First-principles data

## MoSe0.75S1.25 in P63/mmc, random alloy
r2SCAN+rVV10 results
volume per atom: 19.1 Å^3/atom

## Mn0.733Sc0.267Ni in Pm-3m, random alloy
DFT (r2SCAN) results
volume per atom: 13.2 Å^3/atom

## Fe2B2O5 in P-1
r2SCAN+U results
volume per atom: 10.1 Å^3/atom

## MoS1.273Te0.727 in R3m, random alloy
r2SCAN+rVV10 results
volume per atom: 21.6 Å^3/atom

## Ba3B6O11F2 in P21
DFT (r2SCAN) results
volume per atom: 12.1 Å^3/atom
experiment: volume = 12.03 Å³/atom (296 K, diffraction)

## FePtTe4 in P2/m
r2SCAN+rVV10 results
volume per atom: 24.7 Å^3/atom

## Sc0.733Hf0.267Ru in Pm-3m, statistically disordered mixed crystal
DFT (r2SCAN) results
volume per atom: 16.4 Å^3/atom

## Ni2.167Mn0.833V2O8 in Cmce, statistically disordered mixed crystal
r2SCAN+U results
volume per atom: 11.0 Å^3/atom